Computed values

Formula & Space group & Case & Method & Volume per atom [Å^3/atom] & measured \\
\hline
Tl2TeS2 & Pnnm, #58 & - & PBE & 29.1 & - \\
AcCdInO4 & P4_122, #91 & - & r²SCAN & 16.4 & - \\
YOF & Imma & - & r²SCAN & 17.6 & YOF (R-3m): volume = 13.10 Å³/atom (diffraction) \\
VTcI6 & P31m, #157 & - & r²SCAN+rVV10 & 35.1 & - \\
NaLaZr2O6 & R3, #146 & - & r²SCAN+rVV10 & 13.5 & - \\
Cs6BiTeF & F-43m, #216 & - & r²SCAN & 45.8 & - \\
CuMn2F6 & P2_1/c, #14 & - & r²SCAN+U & 11.5 & - \\
LuThIr & Pnma & - & r²SCAN & 24.6 & - \\
Zn2Cr4SeS7 & R3m, #160 & - & r²SCAN & 18.2 & - \\
LuThCo8B2 & Cmmm, #65 & - & r²SCAN & 12.3 & - \\
Yb5Si3C & P6_3/mcm, #193 & - & r²SCAN & 21.4 & - \\
Pd3As5Br21 & P-1, #2 & - & r²SCAN+rVV10 & 31.9 & - \\
Pr2Ru2I & P6_3/mmc, #194 & - & r²SCAN & 28.5 & - \\
TlCd2AuTe3 & Cmcm, #63 & - & r²SCAN+rVV10 & 31.1 & - \\
BaSiOTeSe & P212121 & - & HSE06+D3 & 25.9 & - \\
Ra2PbFeO6 & I4mm, #107 & - & r²SCAN & 14.8 & - \\
FrRaCrF5 & Pmmm, #47 & - & r²SCAN+U+rVV10 & 20.1 & - \\
Li7Pr2C & P4/nmm & - & r²SCAN+rVV10 & 23.1 & - \\
LiSbSe2 & Pnnm, #58 & - & r²SCAN+rVV10 & 23.1 & - \\
Ti6BiSb & P-4m2 & no spin & PBE & 18.2 & - \\
K2NiF4-type Eu2TiO4 & - & - & PBE & 13.5 & - \\
Cs3FeBr5 & I4/mcm & - & r²SCAN+rVV10 & 37.7 & - \\
spherocobaltite (CoCO3) & - & - & r²SCAN & 9.2 & volume = 9.37 Å³/atom (diffraction) \\
K2AgCuF6 & P4/mmm, #123 & - & r²SCAN & 14.7 & - \\
BaCoSe2 & C2/c, #15 & - & r²SCAN+rVV10 & 26.8 & - \\
LaBN2 & I4/mcm & - & HSE06 & 13.3 & LaBN2 (P-1): volume = 12.64 Å³/atom (diffraction) \\
CoMnTc2O6 & R3, #146 & - & r²SCAN+U & 11.0 & - \\
Ca2Rh2Be & C2/c, #15 & - & r²SCAN & 18.8 & - \\
LuOsBeSi2 & I-4m2, #119 & - & PBE & 15.3 & - \\
Tm3GaN & Pm-3m & - & PBE & 20.2 & - \\
BaCaIrH5 & P4/nmm, #129 & - & r²SCAN & 14.1 & - \\
Fe2AsSe3 & C2/m, #12 & - & r²SCAN+rVV10 & 16.3 & - \\